First-principles data

beta-cristobalite-type GeO2 (space group No. 122) / revPBE+D3(BJ) / calculated E_gap 3.67 eV [observed: GeO2 (rutile, P42/mnm): band gap 4.6 eV (single crystal, spectroscopic ellipsometry)]
Sr2TiPbO6 (space group Amm2), at 9 GPa / HSEsol / calculated E_gap 2.30 eV
NaLaTi2O6 (space group P4/mmm) / HSE03 / calculated E_gap 3.13 eV
InSbSe2Te (space group No. 160) / DFT-PBEsol / calculated E_gap 0.24 eV
Pb2ZrNbO6 (space group No. 99) / TPSS / calculated E_gap 0.00 eV
TaVSe5 (space group No. 107), pressurized to 1 GPa / DFT (LDA) / calculated E_gap 0.00 eV
ordered Ge0.2Si0.8 (space group No. 160), -1% [0001] uniaxial strain / GFN1-xTB (tight binding) / calculated E_gap 0.38 eV [observed: Ge0.2Si0.8 (alloy, amorphous): optical gap 1.62 eV (film, hydrogenated (a-Si1-xGex:H), glow discharge)]
ordered Al0.5In0.5N (space group No. 166) / RPBE / calculated E_gap 1.57 eV [observed: Al0.5In0.5N (alloy, wurtzite, P63mc): optical gap 2.56 eV (film, sputtered on sapphire, degenerate n-type 10^20-10^21 cm-3, Burstein-Moss shifted)]